Q: What does DFT-LDA give for dyscrasite (Ag3Sb) (Pmm2, orthorhombic) (+1.6% uniaxial strain along [100])?
A: The average volume per atom is 18.3 A^3/atom.
In experiments on unstrained Ag3Sb (Pmm2), the volume is 18.93 Å³/atom (diffraction).